Compound & Space group & Case & Method & Remark & Result & observed \\
\hline
GdScO$_3$ (gadolinium scandium oxide) & Pnma, orthorhombic & -1% strain applied along the [001] axis & DFT (r2SCAN) & without LO-TO splitting & highest phonon wavenumber at q = 0 (without LO–TO splitting) 667 cm⁻¹ & unstrained GdScO3 (Pnma): highest zone-centre phonon = 669 cm⁻¹ (single crystal, polarized Raman scattering at room temperature) \\
RbIrTe2 & P63/mmc & - & DFT (PBEsol) & doubtful & relative permittivity ε$_r$ (electronic contribution, averaged over directions) 12.97; zero-frequency electronic refractive index (directional average) 3.602 & - \\
La4GaPS2 & P2/m & - & DFT (PBEsol) & - & volume 26.3 A^3/atom & - \\
Br$_7$Ca$_2$Cl & P1, triclinic & - & r2SCAN+D4 & - & relative permittivity ε$_r$ (electronic contribution, averaged over directions) 4.479; zero-frequency electronic refractive index (directional average) 2.116 & - \\